## SiC (space group P63/mmc, #194)
RPBE results
cell volume per atom: 8.6 Å³ per atom
measured: SiC (24-layer polytype, R3m): volume 10.37 Å³/atom (diffraction)

## rock-salt ZrN (space group Fm-3m)
r2SCAN results
cell volume per atom: 12.1 Å³ per atom
measured: volume 11.99 Å³/atom (diffraction)

## Li2TiO3 (space group C2/m, #12), C2/m order with 50% unlike pairs
SevenNet-l3i5 (machine-learned potential) results
cell volume per atom: 9.1 Å³ per atom
measured: Li2TiO3 (C2/c): volume 8.86 Å³/atom (diffraction)

## RuWNiAl (space group F-43m, #216)
PET-OMat-S (machine-learned potential) results
cell volume per atom: 13.6 Å³ per atom

## CuVSSe (space group Pmm2, #25), +1% biaxial strain in the (001) plane
LDA results
cell volume per atom: 19.0 Å³ per atom

## PbTiCSn (space group Pmm2, #25)
PBE+D3(BJ) results
cell volume per atom: 21.7 Å³ per atom

## Li2Y (space group Fd-3m)
PBE results
cell volume per atom: 23.8 Å³ per atom

## Ga2GeSiO7 (space group Cm)
LDA results
cell volume per atom: 10.5 Å³ per atom

## SnGeSb2Te5 (space group P1, #1), P1 order with 44% unlike pairs
SevenNet-l3i5 (machine-learned potential) results
cell volume per atom: 33.5 Å³ per atom

## FeSi (space group Fm-3m, #225)
PBEsol results
remark: not the ground state
cell volume per atom: 12.5 Å³ per atom

## SnSi2 (space group P3m1, #156)
r2SCAN results
cell volume per atom: 24.7 Å³ per atom

## ordered W0.75Mo0.25O3 (space group P4mm, #99), +1.5% biaxial strain in the (001) plane
PET-MAD-S 1.6 (machine-learned potential) results
cell volume per atom: 14.2 Å³ per atom

## CeAuSn (space group P63mc, #186)
SevenNet-l3i5 (machine-learned potential) results
cell volume per atom: 25.4 Å³ per atom
measured: volume 24.89 Å³/atom (diffraction)

## InBr (space group Cmcm, #63)
rev-vdW-DF2 results
cell volume per atom: 32.2 Å³ per atom
measured: volume 32.67 Å³/atom (diffraction)

## Sc2InN3 (space group C2/m, #12), +2.4% biaxial strain in the (001) plane
PBE results
cell volume per atom: 12.4 Å³ per atom

## MnCoNi2 (space group Pmmm, #47), +0.5% uniaxial strain along [001]
MEAM (force field) results
cell volume per atom: 11.3 Å³ per atom